formula & symmetry & case & method & remark & volume [Å³ per atom] & measured \\
\hline
orthorhombic Si$_{5}$C$_{7}$ & Amm2 & at 1.5 GPa & rev-vdW-DF2 & - & 13 & - \\
TaNbO4 & Cmmm & - & PBEsol & - & 12 & - \\
tetragonal CdGe$_{2}$ZnO$_{4}$ & P4mm & at 3 GPa & rev-vdW-DF2 & - & 13 & - \\
orthorhombic Ti$_{2}$NbVO$_{8}$ & Pmmm & -1% biaxial strain in the (100) plane & SevenNet-0 (machine-learned potential) & - & 11 & - \\
orthorhombic Mg$_{2}$Zn$_{3}$O$_{5}$ & Imm2 & - & MACE-MPA-0 (machine-learned potential) & - & 12 & - \\
PdPt5Ge3 & Amm2 & - & PET-OMAD-S (machine-learned potential) & - & 15 & - \\
BTaC2 & P63mc & - & PBEsol & - & 10 & - \\
cubic ScF$_{3}$ & - & - & PBE & - & 17 & volume 16.15 Å³/atom (300 K, diffraction) \\
trigonal Ge$_{3}$Si & P3m1 & - & MACE-MPA-0 (machine-learned potential) & - & 23 & - \\
trigonal GeSi$_{3}$O$_{8}$ & P3 & -2% biaxial strain in the (11-20) plane & PET-OMat-S+D3(BJ) (machine-learned potential) & - & 15 & - \\
orthorhombic AlSb & Cmcm & +1.5% uniaxial strain along [010] & r2SCAN+D3(BJ)+SOC & doubtful: it relaxed to a cell whose proportions differ from the given one's by over 8% & 24 & unstrained AlSb (F-43m): volume 28.86 Å³/atom (diffraction) \\
W & Fm-3m & - & PBE & - & 16 & W (Im-3m): volume 15.85 Å³/atom (298 K, diffraction) \\
A15 Nb$_{3}$Ga & Pm$\bar{3}$n & -1.5% uniaxial strain along [001] & PET-OMAD-S (machine-learned potential) & - & 17 & unstrained Nb3Ga (Pm-3n): volume 17.21 Å³/atom (diffraction) \\
hexagonal TaCdSe$_{2}$ & P$\bar{6}$m2 & - & r2SCAN & - & 23 & - \\
hexagonal-diamond Ge & P63/mmc & +1.2% biaxial strain in the (0001) plane & PBEsol & - & 23 & unstrained Ge (Fd-3m): volume 22.63 Å³/atom (298 K, diffraction) \\
trigonal InGa$_{4}$AlN$_{6}$ & P3m1 & -1% uniaxial strain along [0001] & GFN1-xTB (tight binding) & - & 13 & - \\
NbB2 & P6/mmm & at 16 GPa & MS2 & - & 9 & - \\
cubic Au$_{3}$Zn & Pm$\bar{3}$m & - & PBEsol & - & 16 & Au3Zn (Cmce): volume 16.26 Å³/atom (diffraction) \\
orthorhombic HfZr$_{2}$TiN$_{4}$ & Pmm2 & +1% biaxial strain in the (001) plane & PBEsol & - & 11 & - \\
monoclinic HfTi$_{3}$VN$_{5}$ & Cm & -1% biaxial strain in the (100) plane & PBE & - & 10 & - \\
trigonal ZrSn$_{4}$S$_{8}$Se$_{2}$ & P3m1 & +0.5% biaxial strain in the (0001) plane & PBE+D3(BJ) & - & 23 & - \\
cubic SrHfO$_{3}$ & Pm$\bar{3}$m & - & PBE & - & 14 & - \\
InP & - & +1.5% biaxial strain in the (001) plane & Vashishta (force field) & - & 26 & unstrained InP (F-43m): volume 25.41 Å³/atom (diffraction) \\
monoclinic SnGeSi$_{2}$O$_{8}$ & C2 & -2.4% biaxial strain in the (100) plane & LDA & - & 13 & - \\
trigonal NbSiC$_{2}$ & P3m1 & - & PET-OMat-S (machine-learned potential) & - & 12 & - \\
ilmenite-type MgSnO3 & R-3 & - & PET-MAD-S 1.6 (machine-learned potential) & - & 11 & - \\
AlB5N4P2 & P3m1 & - & PBE+D3(BJ) & - & 9 & - \\
monoclinic GeSn$_{3}$Si$_{2}$N$_{8}$ & C2 & +1.5% biaxial strain in the (001) plane & SevenNet-l3i5 (machine-learned potential) & - & 13 & - \\
trigonal MgZnO$_{2}$ & P3m1 & - & PBEsol & - & 12 & - \\
monoclinic NiP$_{2}$ & - & +1.6% biaxial strain in the (100) plane & PBEsol & - & 14 & unstrained NiP2 (C2/c): volume 14.59 Å³/atom (diffraction) \\
In3Ga & Cmmm & at 3 GPa & PBEsol & - & 22 & - \\
monoclinic Pt$_{3}$IrSi$_{4}$ & Cm & - & PET-OMat-S (machine-learned potential) & - & 15 & - \\